Computed values

At the r2SCAN level, BiSr$_{2}$SbO$_{6}$ (space group No. 12) shows a volume per atom of 14.8 Å^3/atom.
At the r2SCAN level, AlInZnO$_{4}$ (space group No. 63) shows a volume per atom of 11.5 Å^3/atom.
According to r2SCAN, NbLiO$_{2}$ (space group No. 160) has a volume per atom of 9.6 Å^3/atom. Experimentally, NbLiO2 (P63/mmc) has a volume of 9.66 Å³/atom (diffraction).
At the r2SCAN level, Sr$_{3}$Ge$_{2}$B$_{6}$O$_{16}$ (space group No. 2) shows a volume per atom of 10.9 Å^3/atom. In experiments on it, the volume is 10.87 Å³/atom (293 K, diffraction).
According to r2SCAN, ZnO (space group R3m) has a volume per atom of 11.8 Å^3/atom. Measurements on ZnO (P63mc) find a volume of 11.90 Å³/atom (298 K, diffraction).
At the r2SCAN level, SrCaLaBiO6 (space group P-4n2) shows a volume per atom of 14.8 Å^3/atom.
At the r2SCAN+rVV10 level, RhSF (space group No. 156) shows a volume per atom of 14.9 Å^3/atom.
According to r2SCAN, RuSrTeO$_{6}$ (space group No. 149) has a volume per atom of 14.2 Å^3/atom.
According to r2SCAN, cubic perovskite RbHgF3 (space group Pm-3m) has a volume per atom of 18.7 Å^3/atom. In the lab, it shows a volume of 17.86 Å³/atom (diffraction).
According to r2SCAN+rVV10, GaZn$_{2}$CuTe$_{4}$ (space group No. 121) has a volume per atom of 27.5 Å^3/atom.
At the r2SCAN level, elpasolite ScNaK$_{2}$F$_{6}$ shows a volume per atom of 15.0 Å^3/atom. Experiment gives ScNaK2F6 (Fm-3m) a volume of 15.20 Å³/atom (diffraction).
At the r2SCAN+rVV10 level, Nb$_{3}$TeI$_{7}$ (space group No. 156) shows a volume per atom of 32.2 Å^3/atom.